{"formula": "CdZn3Sn2O8", "sg": "R-3m", "xc": "r2SCAN+rVV10", "calculated bandgap [eV]": 0.90}
{"formula": "SrMg6InGa", "sg": "P4mm", "xc": "r2SCAN", "enthalpy of formation [eV per atom]": -0.20}
{"formula": "cubic F6MgZr", "xc": "SOGGA", "volume [Å3/atom]": 15.8}
{"formula": "CaSbSr", "sg": "I4/mmm", "xc": "r2SCAN+rVV10", "direction-averaged hole mass mh (harmonic mean) [m0]": 1.496}
{"formula": "ordered PbS0.4Se0.6", "sg": "I4/mmm", "xc": "HSE06", "volume [Å3/atom]": 28.3}
{"formula": "Ba2CN2O", "sg": "R-3m", "xc": "PBEsol", "static εr": 23.4}
{"formula": "LaPd2Al", "sg": "R-3m", "xc": "PET-OMat-S (machine-learned potential)", "enthalpy of formation [eV per atom]": -0.89}
{"formula": "Hg2Mg3S2Te3", "sg": "Imm2", "xc": "HSE06", "calculated bandgap [eV]": 1.11}
{"formula": "Co3TaTi4", "sg": "P4/mmm", "case": "uniaxial strain ε = +0.8% along [110]", "xc": "PBEsol", "DOS near EF (about ±0.2 eV) [states/eV per atom]": 1.012, "energy difference ΔE with respect to the unstrained lattice [meV per atom]": 0.339, "uniaxial stress (tension positive) [GPa]": 1.085}
{"formula": "HfMoS3Te", "sg": "P3m1", "xc": "r2SCAN+rVV10", "volume [Å3/atom]": 22.1}
{"formula": "AgGaSTe", "sg": "Cc", "xc": "r2SCAN+D3(BJ)+SOC", "direction-averaged hole mass mh (harmonic mean) [m0]": 0.255}
{"formula": "Al2Ba2O9SrZr", "sg": "P-3m1", "xc": "r2SCAN", "volume [Å3/atom]": 12.6}
{"formula": "As4BaMg2Sr3", "sg": "Cm", "case": "uniaxial strain ε = +1.5% along [001]", "xc": "r2SCAN", "remark": "without LO-TO splitting", "maximum zone-center phonon frequency (no LO-TO splitting) [cm-1]": 276}
{"formula": "B3Ca4LaO10", "sg": "Cm", "xc": "evGW0@r2SCAN", "calculated minimum direct energy gap [eV]": 6.893}
{"formula": "wolframite InO4Ta", "sg": "P2/c", "case": "uniaxial strain ε = -1% along [010]", "xc": "r2SCAN", "static εr": 17.0}
{"formula": "Cd2S2Se3Zn3", "sg": "R3m", "case": "(11-20) in-plane biaxial strain of +2%", "xc": "DSH", "calculated minimum direct energy gap [eV]": 1.759}
{"formula": "ordered InAs0.25Sb0.75", "sg": "P3m1", "xc": "HSE06", "enthalpy of formation [eV per atom]": -0.23}
{"formula": "AuCaPSr", "sg": "F-43m", "xc": "PBE0", "calculated minimum direct energy gap [eV]": 1.543}
{"formula": "Pt2V", "sg": "Cmcm", "xc": "v2-sregTM", "DOS near EF (about ±0.2 eV) [states/eV per atom]": 0.923}
{"formula": "RbICl2", "sg": "R-3m", "xc": "LDA", "ΘD (elastic) [K]": 152.6}
{"formula": "Cd2Sc", "sg": "P6/mmm", "case": "with the lattice vectors of YCd2", "xc": "HSE06", "DOS near EF (about ±0.2 eV) [states/eV per atom]": 0.665, "Fermi velocity averaged over the Fermi surface [10⁵ m/s]": 5.580}
{"formula": "KLi2RbSe2", "sg": "P4mm", "case": "(110) in-plane biaxial strain of +3%", "xc": "r2SCAN", "(110) out-of-plane strain [%]": -1.151}
{"formula": "SSc2Se3Tl2", "sg": "P3m1", "xc": "ωB97X", "calculated minimum direct energy gap [eV]": 6.505}
{"formula": "Al3BP3Sb", "sg": "Amm2", "xc": "r2SCAN", "remark": "doubtful", "⟨ε∞⟩": 8.880, "long-wavelength refractive index n∞ averaged over polarisation directions": 2.980}
{"formula": "Ca4Se3Sr2Te3", "sg": "C2/m", "xc": "r2SCAN", "static εr": 12.4}
{"formula": "Al2BaCdSi", "sg": "Imm2", "xc": "PBEsol", "remark": "without LO-TO splitting", "maximum zone-center phonon frequency (no LO-TO splitting) [cm-1]": 360}
{"formula": "rhombohedral double perovskite Ba2BiO6Ta", "case": "(10-10) in-plane biaxial strain of -1%", "xc": "HSE06", "remark": "doubtful: the cells may differ in a second way, such as a distortion that only some of them made, so their differences needn't come from the stated change", "calculated minimum direct energy gap [eV]": 3.482, "experiment": "Ba2BiO6Ta (R-3): band gap 3.2 eV (film, 40 nm, optical absorption)"}
{"formula": "CsH9Mg3Rb2", "sg": "R3m", "xc": "HSE06", "remark": "doubtful: it includes the strain energy of another functional's geometry", "energy relative to the composition-weighted average of CsMgH3 and RbMgH3 in their R-3m forms [meV per atom]": 1.605}
{"formula": "tetragonal O3W", "sg": "P4/ncc", "case": "(001) in-plane biaxial strain of +2%", "xc": "r2SCAN", "volume [Å3/atom]": 14.0, "experiment": "unstrained O3W (P4/ncc): volume 13.74 Å³/atom (diffraction)"}
{"formula": "B3N2P", "sg": "I-4m2", "case": "ε = +4.5% along [100], all other strain components zero", "xc": "PET-OMat-S (machine-learned potential)", "lowest q = 0 optical phonon frequency ν_opt (minus sign if imaginary) [cm-1]": 306.8}
{"formula": "CInNSi", "sg": "P3m1", "xc": "PET-OMat-S (machine-learned potential)", "volume [Å3/atom]": 12.9}
{"formula": "LiAg3In2Cl6", "sg": "C2", "xc": "r2SCAN", "remark": "doubtful: the cell and its end members may not have kept one structure", "energy relative to the composition-weighted average of Li2InCl3 and Ag2InCl3 in their Immm forms [meV per atom]": 4.219}